Computed values

## silver gold telluride (AgAuTe) (#63), uniaxially strained by -1.5% along [001]
GGA-PBEsol results
lattice constant a: 4.419 Å
lattice constant b: 8.599 Å
lattice constant c: 7.670 Å
density: 9.854 g/cm³
mean distance to the nearest neighbour: 2.699 Å
shortest distance from Au to its first shell of neighbours: 2.699 Å

## zirconium(IV) oxide (ZrO2) (#137), under biaxial strain of +2.4% in the (001) plane
GGA-PBE results
lattice constant a: 3.710 Å
lattice constant c: 5.235 Å
density: 5.680 g/cm³
mean distance to the nearest neighbour: 2.102 Å
shortest distance from Zr to its first shell of neighbours: 2.102 Å
longest distance from Zr to its first shell of neighbours: 2.102 Å
experiment: unstrained ZrO2 (P42/nmc): a = 3.592, c = 5.179 Å (diffraction); unstrained ZrO2 (tetragonal, P42/nmc): density 6.1 g/cm³ (high-temperature form)

## zinc-blende GaSb (F-43m)
GGA-PBEsol results
lattice constant a: 6.108 Å
density: 5.581 g/cm³
mean distance to the nearest neighbour: 2.645 Å
experiment: a = 6.09 Å (single crystal, 300 K), density 5.6137 g/cm³ (single crystal, 298 K)

## Ni3Pd intermetallic (#65)
GGA-PBE results
lattice constant a: 2.657 Å
lattice constant b: 4.360 Å
lattice constant c: 8.529 Å
density: 9.496 g/cm³
mean distance to the nearest neighbour: 2.448 Å
shortest distance from Ni to its first shell of neighbours: 2.413 Å

## potassium copper gallium fluoride (K2CuGaF6) (#225), pressurized to 3 GPa
GGA-PBEsol results
lattice constant a: 8.063 Å
density: 4.125 g/cm³
mean distance from the F site to its 2 nearest neighbours: 2.016 Å

## Sn3S5Se (#156), under biaxial strain of -0.75% in the (0001) plane
PBE+D3(BJ) results
lattice constant a: 3.668 Å
lattice constant c: 17.63 Å
density: 4.813 g/cm³
mean distance to the nearest neighbour: 2.594 Å
shortest distance from S to its first shell of neighbours: 2.582 Å
longest distance from S to its first shell of neighbours: 2.587 Å

## AgAuSn intermetallic (#139), uniaxially strained by +3% along [110]
GGA-PBEsol results
lattice constant a: 4.160 Å
lattice constant c: 13.83 Å
density: 11.76 g/cm³
mean distance to the nearest neighbour: 2.759 Å
shortest distance from Ag to its first shell of neighbours: 2.844 Å
longest distance from Ag to its first shell of neighbours: 3.070 Å

## Sn3Ge3Si6N16 (#1), under biaxial strain of -1.5% in the (010) plane
r2SCAN meta-GGA results
lattice constant a: 5.886 Å
lattice constant b: 8.178 Å
lattice constant c: 8.023 Å
density: 4.754 g/cm³
mean distance to the nearest neighbour: 1.756 Å
shortest distance from Ge to its first shell of neighbours: 1.797 Å

## magnesium tin oxide (MgSnO2) (#74)
PBE+D3(BJ) results
lattice constant a: 5.531 Å
lattice constant b: 5.578 Å
lattice constant c: 8.482 Å
density: 4.442 g/cm³
mean distance to the nearest neighbour: 2.057 Å

## SnGeSi2O8 (#5), uniaxially strained by +1.6% along [100]
r2SCAN meta-GGA results
lattice constant a: 7.230 Å
lattice constant b: 7.061 Å
lattice constant c: 7.173 Å
density: 3.406 g/cm³
mean distance to the nearest neighbour: 1.660 Å
shortest distance from Si to its first shell of neighbours: 1.623 Å

## Sc4O3S3 (#10)
r2SCAN meta-GGA results
lattice constant a: 6.333 Å
lattice constant b: 3.348 Å
lattice constant c: 7.619 Å
density: 3.418 g/cm³
mean distance to the nearest neighbour: 2.247 Å
β of the conventional cell: 103.0 °

## Mn2PAs (Pmn21), +3% biaxial strain in the (001) plane
GGA-PBEsol results
lattice constant a: 3.328 Å
lattice constant b: 5.458 Å
lattice constant c: 5.743 Å
density: 6.869 g/cm³
mean distance to the nearest neighbour: 2.302 Å
shortest distance from As to its first shell of neighbours: 2.360 Å

## NbRh intermetallic (#51)
r2SCAN meta-GGA results
lattice constant a: 4.579 Å
lattice constant b: 2.811 Å
lattice constant c: 4.888 Å
density: 10.34 g/cm³
mean distance to the nearest neighbour: 2.742 Å
experiment: a = 4.51, b = 2.813, c = 4.808 Å (diffraction, on the paper's own axes)

## gamma-Si3N4 (Fd-3m), at 8 GPa
GGA-PBE results
lattice constant a: 7.743 Å
density: 4.014 g/cm³
mean distance to the nearest neighbour: 1.805 Å
shortest distance from N to its first shell of neighbours: 1.775 Å
longest distance from N to its first shell of neighbours: 1.881 Å
change in volume: -2.548 %
experiment: Si3N4 (γ, Fd-3m) at ambient pressure: density 4 g/cm³; Si3N4 (γ, spinel, Fd-3m) at ambient pressure: a = 7.738 Å

## SiGe5 (I-4m2), at 4.5 GPa
GGA-PBEsol results
lattice constant a: 3.925 Å
lattice constant c: 16.56 Å
density: 5.093 g/cm³
mean distance to the nearest neighbour: 2.392 Å
shortest distance from Ge to its first shell of neighbours: 2.376 Å
longest distance from Ge to its first shell of neighbours: 2.413 Å

## Ti3PtSi4 (Pm), +1.5% biaxial strain in the (001) plane
GGA-PBEsol results
lattice constant a: 4.997 Å
lattice constant b: 3.772 Å
lattice constant c: 6.201 Å
density: 6.413 g/cm³
mean distance to the nearest neighbour: 2.486 Å
shortest distance from Pt to its first shell of neighbours: 2.463 Å